* CaCdGe2As4 [P1]: HSE06 electron effective mass 0.12 electron masses
* rhombohedral AlGa3N3P [No. 160], biaxially strained by -1.5% in the (0001) plane: HSE06 calculated band gap 0.85 eV
* rhombohedral Cl6KNa2Y [No. 146], biaxially strained by -3% in the (0001) plane: HSE06 calculated smallest direct gap 6.851 eV, energy relative to the unstrained cell 5.885 meV/atom, mean in-plane stress, positive in tension -1.010 GPa
* monoclinic Mn8Se5Te3 [No. 8]: rVV10 (remark: not the ground state) volume 22.3 Å³ per atom
* BaScGeF [P4/nmm]: r2SCAN density 4.494 g/cm³, mean distance to the nearest neighbour 2.703 Å, lattice constant a 4.670 Å, mean distance from the Sc site to its 4 nearest neighbours 2.722 Å
* orthorhombic Nb2ReS8W [No. 25]: PBEsol (remark: doubtful: it includes the strain energy of another functional's geometry) formation energy -0.96 eV per atom
* cubic In4SnTe4 [No. 205]: PBEsol formation energy -0.24 eV per atom
* ZrRuSi [P-62m]: TM refractive index at 193 nm 1.953, extinction coefficient at 193 nm 1.831
* UAsTe [P4/nmm]: r2SCAN (remark: doubtful; without LO-TO splitting) highest zone-center phonon 180 cm⁻¹
* orthorhombic FeO4Rb2 [No. 63]: PBEsol density 3.532 g/cm³, mean distance to the nearest neighbour 1.995 Å, lattice constant a 6.192 Å, lattice constant b 10.46 Å, lattice constant c 8.441 Å, mean distance from the Rb site to its first shell of neighbours 2.852 Å
* γ′-AlPt3, (111) plane strained biaxially by +2%, remaining dimensions unchanged: PBEsol density of states within about 0.2 eV of the Fermi level 0.697 states/eV per atom, mean Fermi velocity 3.756 10⁵ m/s, energy relative to the unstrained cell 18.56 meV/atom, mean in-plane stress, positive in tension 10.41 GPa
* zinc-blende GaSb [No. 216]: LDA shear modulus (Hill average) 32.69 GPa, Young's modulus (Hill average) 82.02 GPa, elastic constant C11 86.53 GPa, elastic constant C12 40.25 GPa, elastic constant C44 41.20 GPa, Poisson's ratio (Hill average) 0.255; vs observed: shear modulus 34.2 GPa (isotropic average of measured elastic constants), Young's modulus 76 GPa (cubic, 298 K), C11 88.39 GPa (298 K, ultrasonic wave velocities), C12 40.4 GPa (single crystal, 298 K, adiabatic), C44 43.3 GPa (single crystal, 298 K, adiabatic), Poisson's ratio 0.3 (sphalerite)
* trigonal HKNaP [No. 156], +3% axial strain along [11-20] at fixed cross-section: r2SCAN electron effective mass 0.30 electron masses
* TaW4MoN6 [P-6m2]: PET-MAD-S 1.6 (machine-learned potential) lowest optical phonon at the zone centre (negative if imaginary) 41.85 cm⁻¹
* orthorhombic CrHf2N5TiW [No. 44]: MACE-MPA-0 (machine-learned potential) volume 10.4 Å³ per atom
* orthorhombic Al2As2In5P5 [No. 44]: r2SCAN volume 24.8 Å³ per atom